First-principles data

GW (G0W0@PBE) run on trigonal InAlP2 (space group P3m1) finished: computed band gap = 2.13 eV; vs experiment: In0.5Al0.5P (zincblende random alloy, F-43m): smallest direct gap 2.6 eV (film, low-temperature optical absorption)
PBE0 run on MnSe (space group R-3m) finished: computed band gap = 3.22 eV; vs experiment: MnSe (NaCl type, Fm-3m): band gap 2.5 eV
LDA run on hexagonal MgY2GeS6 (space group P-6m2), at 8 gigapascals finished: computed band gap = 0.00 eV
LDA run on tetragonal Be2SnSiN4 (space group I-42m) finished: computed band gap = 2.85 eV
PBE run on cubic CdZnGa4O8 (space group F-43m) finished: computed band gap = 2.06 eV
PBEsol run on WCr3O8 (space group Cmmm), -1.6% biaxial strain in the (001) plane finished: computed band gap = 0.00 eV
PBE run on monoclinic Cu2PtO2 (space group C2/c) finished: computed band gap = 0.00 eV
GW (G0W0@PBEsol) run on hexagonal InS (space group P-6m2) finished: computed band gap = 1.34 eV; vs experiment: InS (Pnnm): band gap 1.9 eV (single crystal, 300 K, optical measurements)
PBEsol run on rhombohedral Pt3IrAl4 (space group R3), uniaxial [0001] strain of -1% finished: computed band gap = 0.00 eV
HSE06@PBE run on orthorhombic Sr2HfZrO6 (space group Amm2) finished: computed band gap = 5.39 eV
r2SCAN run on tetragonal BaIrAgIn2 (space group I4mm), uniaxial [110] strain of -1% finished: computed band gap = 0.00 eV
PBE run on trigonal CaZnO2 (space group P3m1), -1% isotropic strain within the (0001) plane finished: computed band gap = 2.55 eV